GaTe, sheet / rSCAN / calculated band gap: 1.78 eV
ordered Ge0.5Sn0.5AlO3 [R3] / GGA-PBE / mean atomic volume: 10.7 A^3/atom
CdHg5Te6 [C2], biaxially strained by +1% in the (001) plane / GGA-PBE / harmonic mean of the directional hole effective masses: 0.606 mₑ / E_strained − E_unstrained: 0.576 meV/atom / average in-plane stress (σxx + σyy)/2 (tensile > 0): 0.303 GPa
MgZnO2 [C2/c] / rigid-ion Morse (force field) / mean atomic volume: 9.3 A^3/atom
Ga3PAsSb [Imm2] / HSE / calculated minimum direct band gap: 1.179 eV
Co2NiSi6 [P-3m1] / PW91 / D(E) averaged from about 0.2 eV below to about 0.2 eV above EF: 0.231 states/eV per atom
AlB3N2As2 [Pmm2], under 4 GPa / rev-vdW-DF2 / longest B–neighbour distance in the first coordination sphere: 1.718 Å / ΔV/V0: -7.329 %
Li8GeO6 [P63cm] / DFT-LDA / a-axis lattice constant: 5.386 Å / c: 10.51 Å / mass density: 2.821 g/cm3 / mean nearest-neighbour distance: 1.852 Å / shortest bond length from O to its first coordination sphere: 1.743 Å / longest O–neighbour distance in the first coordination sphere: 2.182 Å [observed: a = 5.501, c = 10.722 Å (diffraction)]
Cu7Zn [P2/m], -3% uniaxial strain along [100], other dimensions held / GGA-PBEsol / mean nearest-neighbour distance: 2.477 Å / shortest bond length from Zn to its first coordination sphere: 2.480 Å / longest Zn–neighbour distance in the first coordination sphere: 2.547 Å
Pb4SnS5 [R-3m] / HSE / calculated band gap: 0.47 eV [observed: Pb0.8Sn0.2S (alloy, Pnma): band gap = 1.22 eV (295 K, diffuse reflectance)]
Sc2InGa3N6 [Pm], biaxially strained by -1% in the (001) plane / GGA-PBEsol / a-axis lattice constant: 5.311 Å / length of lattice vector b: 3.082 Å / c: 7.627 Å / mass density: 6.623 g/cm3 / mean nearest-neighbour distance: 2.128 Å / shortest bond length from Ga to its first coordination sphere: 2.068 Å
ordered PbHf0.5Ti0.5O3 [P4/mmm], at the lattice parameters of Pb2HfZrO6 / DFT-LDA (remark: doubtful) / average electron effective mass: 0.76 mₑ